HSE predicts that rhombohedral intermetallic Ag$_{6}$Cu (R-3, no. 148) has a V/N of 17.0 Å³/atom.
GGA-PBEsol gives trigonal Ga4 N1 P3 (P3m1, no. 156) a V/N of 17.8 Å³/atom.
GGA-PBEsol gives In3GaAl2N6 (Pm) (Pm order with 50% unlike pairs) a V/N of 12.9 Å³/atom.
r²SCAN predicts that Co5GaC2 (Immm) (+1% biaxial strain in the (001) plane) (remark: doubtful: it relaxed to a cell whose proportions differ from the given one's by over 8%) has a V/N of 9.6 Å³/atom.
r²SCAN gives tetragonal intermetallic Ba$_{2}$In$_{7}$Sn (P-4m2, no. 115) (-1% uniaxial strain parallel to [110]) a V/N of 30.5 Å³/atom.
PET-MAD-S 1.6 (machine-learned potential) predicts that monoclinic ordered CuGaSe$_{0.5}$Te$_{1.5}$ (Cm, no. 8) has a V/N of 26.1 Å³/atom.
EAM (force field) gives hexagonal intermetallic Fe$_{4}$PtNi (P6/mmm, no. 191) (biaxially strained by +2% in the (0001) plane) a V/N of 11.8 Å³/atom.
GGA-PBEsol gives tetragonal intermetallic Sc$_{2}$Ni$_{9}$Ga (P4/mmm, no. 123) (biaxially strained by -2.4% in the (001) plane) a V/N of 11.6 Å³/atom.
PET-MAD-S 1.6 (machine-learned potential) gives tetragonal intermetallic Pd$_{4}$Ag$_{2}$ZnGa (P4/mmm, no. 123) a V/N of 15.1 Å³/atom.
Measurements on C3H6N2S (P21/c) at ambient pressure find a volume of 9.55 Å³/atom (120 K, diffraction). PET-OMAD-S+D3(BJ) (machine-learned potential) predicts that monoclinic C$_{3}$H$_{6}$N$_{2}$S (P2$_{1}$/c, no. 14) (under 2 GPa) has a V/N of 7.9 Å³/atom.
r²SCAN gives rhombohedral Hf$_{2}$AlN (hafnium aluminum nitride) (R3m, no. 160) a V/N of 15.6 Å³/atom.
vdW-DF-C09 predicts that tetragonal intermetallic LaZnAl$_{2}$Sn (I4mm, no. 107) has a V/N of 21.8 Å³/atom.
Measurements on unstrained C5H5BO4 (P21/c) find a volume of 9.85 Å³/atom (100 K, diffraction). r2SCAN+D3(BJ) gives monoclinic C$_{5}$H$_{5}$BO$_{4}$ (P2$_{1}$/c, no. 14) (biaxially strained by +2.4% in the (001) plane) a V/N of 9.8 Å³/atom.
PET-MAD-S 1.6 (machine-learned potential) gives monoclinic Cd$_{3}$Hg$_{2}$ZnTe$_{6}$ (cadmium mercury zinc telluride) (Cm, no. 8) (biaxially strained by -3% in the (001) plane) a V/N of 32.9 Å³/atom.
HSE06+D3 predicts that W2MoSe6 (P-6m2) (at 1.5 GPa) has a V/N of 20.0 Å³/atom.
PET-OMat-S (machine-learned potential) gives tetragonal intermetallic Zr$_{5}$GaSn$_{2}$ (I4/mcm, no. 140) a V/N of 21.7 Å³/atom.
DFT-LDA predicts that cubic LaAlSe$_{3}$ (lanthanum aluminum selenide) (Pm-3m, no. 221) has a V/N of 22.7 Å³/atom.
r²SCAN predicts that hexagonal intermetallic MoCo$_{7}$ (P-6m2, no. 187) (remark: doubtful) has a V/N of 11.1 Å³/atom.
BLYP gives rhombohedral Co3 Ge2 S2 (R-3m, no. 166) a V/N of 15.1 Å³/atom.
r²SCAN gives tetragonal Mg1 Pb4 Se4 Te1 (I4mm, no. 107) a V/N of 29.3 Å³/atom.
r²SCAN gives tetragonal intermetallic MgY$_{2}$ (I4/mmm, no. 139) (biaxially strained by +1.5% in the (100) plane) a V/N of 30.2 Å³/atom.
MACE-MPA-0 (machine-learned potential) gives tetragonal ordered Ta$_{0.1}$Nb$_{0.9}$ (P4/mmm, no. 123) (biaxially strained by +2% in the (001) plane) a V/N of 18.6 Å³/atom.
r²SCAN predicts that orthorhombic intermetallic La$_{3}$Ni$_{2}$Sn$_{7}$ (Cmmm, no. 65) (-1.6% uniaxial strain parallel to [010]) has a V/N of 24.6 Å³/atom.
GGA-PBEsol predicts that tetragonal intermetallic Ir$_{5}$CoAl$_{4}$ (P4/mmm, no. 123) has a V/N of 13.2 Å³/atom.
HSE predicts that monoclinic As2 Be4 Cs1 P1 (C2/m, no. 12) has a V/N of 17.8 Å³/atom.
As measured, Cu4NiSi2S7 (C2) at ambient pressure has a volume of 17.69 Å³/atom (diffraction). GGA-PBEsol gives Cu4NiSi2S7 (C2) (at 3 GPa) a V/N of 16.5 Å³/atom.
GGA-PBEsol predicts that orthorhombic MgSn$_{4}$N$_{5}$ (magnesium tin nitride) (Immm, no. 71) has a V/N of 13.2 Å³/atom.
rSCAN predicts that orthorhombic ordered In$_{0.25}$Al$_{0.75}$P$_{0.75}$Sb$_{0.25}$ (Pmm2, no. 25) (+1% uniaxial strain parallel to [001]) has a V/N of 23.8 Å³/atom.
HSE gives Mo5CoPd3Pt (Pmm2) a V/N of 14.6 Å³/atom.
EAM (force field) gives tetragonal intermetallic Au$_{5}$Al (P4/mmm, no. 123) (biaxially strained by +1.6% in the (001) plane) a V/N of 17.4 Å³/atom.
r²SCAN gives SrCaF4 (Cmcm) a V/N of 17.8 Å³/atom.
SevenNet-0 (machine-learned potential) gives orthorhombic intermetallic FeCo$_{4}$Ni$_{3}$ (Pmm2, no. 25) a V/N of 10.8 Å³/atom.